Computed values

Compound  Space group  System  Functional  Average volume per atom [Å^3/atom]  observed
CsRbZnSe  F-43m  -  PBEsol+D3(BJ)  32.5  -
Si4GeC3  P-43m  +1.6% biaxial strain in the (001) plane  r2SCAN+D3(BJ)  12.8  -
YNi2B2C  I4/mmm  -  CHGNet 0.3.0 (machine-learned potential)  10.9  -
In2AlP3  P3m1  -  DFT-LDA  23.0  -
zinc-blende CdSe  F-43m  +1.5% [111] uniaxial strain  GGA-PBEsol  28.4  unstrained CdSe (P63mc): volume = 28.05 Å³/atom (diffraction)
C54 TiSi2  Fddd  -  DFT-LDA  13.5  volume = 14.14 Å³/atom (diffraction)
Ca2Zn3O5  R3m  -  r²SCAN  13.9  -
AgGaSe2  P-4m2  -  GAM  27.5  AgGaSe2 (I-42d): volume = 24.42 Å³/atom (diffraction)